Simulation summary

r²SCAN gives rhombohedral Ba<sub>4</sub>Be<sub>4</sub>Ge<sub>19</sub> (barium beryllium germanide) (space group R3c) an average volume per atom of 22 A^3/atom.
r²SCAN gives TaFeRuAl (space group P4/nmm) an average volume per atom of 14 A^3/atom.
r²SCAN predicts that tetragonal dichromium boride (space group I4/mcm) has an average volume per atom of 9 A^3/atom. In the lab, it shows a volume of 9.67 Å³/atom (diffraction).
r²SCAN gives β-W-type InNb<sub>3</sub> an average volume per atom of 19 A^3/atom. As measured, InNb3 (Pm-3n) has a volume of 18.64 Å³/atom (diffraction).